Calculated properties

As measured, unstrained MgGeO3 (Pbca) has an optical gap of 5.68 eV (polycrystal, 295 K, diffuse reflectance). Calculations on post-perovskite MgGeO3 (space group Cmcm) (+1% biaxial strain in the (001) plane) with r2SCAN yield a calculated smallest direct gap of 3.440 eV. Calculations on SrLa3Te4 (space group Cmmm) with AM05 yield a density of electronic states g(E) within roughly 0.2 eV on either side of the Fermi level of 0.585 states/eV per atom. With r2SCAN, we obtain for Ag6Si2O7 (space group P2/c) (+3% uniaxial strain along [010]) a maximum first-shell bond length around silver of 2.548 Å and an average strain perpendicular to the loading direction of -0.814 %. Calculations on ZnLuAlSe4 (space group I-4) (at 2 GPa) with HSEsol yield a strong-absorption onset (α = 10 μm⁻¹) of 3.469 eV, a R at 589 nm of 25.94 %, a refractive index n (λ = 589 nm) of 3.076, an optical extinction coefficient at a wavelength of 589 nm of 0.000, a refractive index n (λ = 193 nm) of 2.258 and an optical extinction coefficient at a wavelength of 193 nm of 2.231. Calculations on TaSSe (space group R3m) with LDA yield a density of electronic states g(E) within roughly 0.2 eV on either side of the Fermi level of 0.784 states/eV per atom and an average Fermi velocity of 2.650 10⁵ m/s. Calculations on TiCoNi2 (space group P4/mmm) (-1% biaxial strain in the (001) plane) with SevenNet-l3i5 (machine-learned potential) yield a volume per atom of 11.6 A^3/atom. Calculations on Ba4SrMgN2Bi2 (space group Cmmm) with PBEsol yield a bulk modulus B_0 of 44 GPa. With SCAN, we obtain for Zn2P2O7 (space group P2_1/c) a directionally averaged hole effective mass (harmonic mean) of 1.419 m0. With LDA, we obtain for As2S2Se (space group R-3m) a volume per atom of 20.4 A^3/atom. Calculations on Li2Lu2Pd2SiGe (space group R3m) with PET-OMat-S (machine-learned potential) yield an elastic stiffness coefficient c44 of 36.52 GPa, a Poisson's ratio from the Hill-averaged bulk and shear moduli of 0.310, an aggregate compressional wave velocity V_P of 4.225 km/s, a v_t (polycrystal) of 2.218 km/s and a Debye temperature from elastic constants of 290.8 K. With r2SCAN, we obtain for W2Fe3As (space group P6_3/mmc) (remark: doubtful) a volume per atom of 13.1 A^3/atom. As measured, unstrained ZnTiO3 (R-3) has a band gap of 3.1 eV. With DD-RSH-CAM, we obtain for ecandrewsite (ZnTiO3) (-1% uniaxial strain along [0001]) a calculated smallest direct gap of 6.024 eV. With r2SCAN+rVV10, we obtain for Ti6O (space group P-31m) (-1% uniaxial strain along [0001]) a density of electronic states g(E) within roughly 0.2 eV on either side of the Fermi level of 0.665 states/eV per atom. With PBEsol, we obtain for RbPbBi (space group P6_3mc) (+3% biaxial strain in the (11-20) plane) a volume per atom of 43.0 A^3/atom. Calculations on NbZrW2C4 (space group P-1) with PBEsol yield an enthalpy of formation of -0.35 eV per atom. Experimentally, unstrained Mn3WO6 (Ni3TeO6-type, R3) has an ordered moment of 4.4 μB (for Mn, 5 K, neutron powder diffraction). With PBEsol, we obtain for Mn3WO6 (space group R-3) (-1.5% uniaxial strain along [11-20]) (remark: not the ground state) a largest local magnetic moment (spin contribution) of 4.365 Bohr magnetons, an energy relative to the unstrained structure of 1.088 meV per atom and an axial stress under uniaxial loading (tensile positive) of -1.798 GPa. Calculations on ZrAu4 (space group I4/m) (-1% biaxial strain in the (001) plane) with MACE-MPA-0 (machine-learned potential) yield an energy relative to the unstrained structure of 1.249 meV per atom and a mean in-plane stress σ_∥ (positive = tensile) of -1.109 GPa. Calculations on Cs4CdZnGe2 (space group C2/m) (+1.5% biaxial strain in the (001) plane) with GLLB-SC yield a calculated smallest direct gap of 1.226 eV. With PET-OMat-S (machine-learned potential), we obtain for TiRuFeAl (space group F-43m) a bulk modulus B_0 of 181 GPa. With LDA, we obtain for GeAt2 (space group P6_3mc) a m_e* of 0.16 m0. With r2SCAN, we obtain for ScIrPdB2 (space group I-4m2) an enthalpy of formation of -0.62 eV per atom. Calculations on Mg2HgZn2Se5 (space group R3m) with r2SCAN yield a m_e* of 0.13 m0. With HSE06, we obtain for CoCu (space group P-3m1) an enthalpy of formation of 0.04 eV per atom. With r2SCAN, we obtain for Ta3PbC (space group Cmcm) an enthalpy of formation of -0.15 eV per atom.